Simulation summary

CoVO4 (C2/m) / r2SCAN+U / formation energy of a surface O vacancy 0.45 eV
scheelite-type LuVO4 (I41/a) / r²SCAN / volume 11.4 Å³ per atom [lab value: LuVO4 (I41/amd): volume 12.80 Å³/atom (298 K, diffraction)]
Mg13Mn17O48 (P-1) / r2SCAN+U / maximum local magnetic moment 2.65 μ_B / magnetic energy difference ΔE = E_other − E_FM (lowest-energy other order) 1 meV per magnetic atom
TlAgMgCdSe4 (P-42c), neutral V_Ag center, Ag-rich chemical potentials / r²SCAN / formation energy 1.21 eV
Nb2Ag2Hg7Pb5S4 (Pm) / r²SCAN / density ρ 9.94 g/cm³ / energy above the convex hull of competing phases 56 meV/atom / crystal binding energy relative to isolated atoms 2.75 eV/atom / total DOS at the Fermi energy 0.39 per eV per atom
(0001)-oriented Ti2AuC surface (P63/mmc) / r²SCAN / γ_surf 1.68 J/m²
ZnTiMoO6 (Pbcn) / HSE / calculated bandgap energy 3.74 eV
Mg2Os3Si (P63/mmc) / r²SCAN / density ρ 11.58 g/cm³ / energy above the convex hull of competing phases 172 meV/atom / crystal binding energy relative to isolated atoms 5.42 eV/atom / total DOS at the Fermi energy 0.54 per eV per atom
NiSbAsO4 (Pbam) / r2SCAN+U / ΔH_f -1.42 eV/atom
Nb20Co3Pt6Si (Pm) / r²SCAN / volume 16.5 Å³ per atom
KGe2SiP3 (Pmc21) / r²SCAN / volume 25.1 Å³ per atom
Li2Mo3Te4 (P-1) / r²SCAN / rigidity modulus 26 GPa / Young's modulus (Y) 64 GPa
Ba2Ta7O8S2 (I4/mmm) / r²SCAN / magnetic moment 0.00 Bohr magnetons per atom
Mn2TiO5 (Cmc21) / HSE / magnetic moment 0.00 Bohr magnetons per atom
Sb(N3)3 (P-1) / r2SCAN+rVV10 / density ρ 2.92 g/cm³ / energy above the convex hull of competing phases 606 meV/atom / crystal binding energy relative to isolated atoms 4.02 eV/atom
TiVAl2 (I4/mmm) / r²SCAN / maximum local magnetic moment 1.30 μ_B / saturation magnetic polarisation J_s 0.06 T / magnitude of the spin polarisation of the Fermi-level density of states 5 %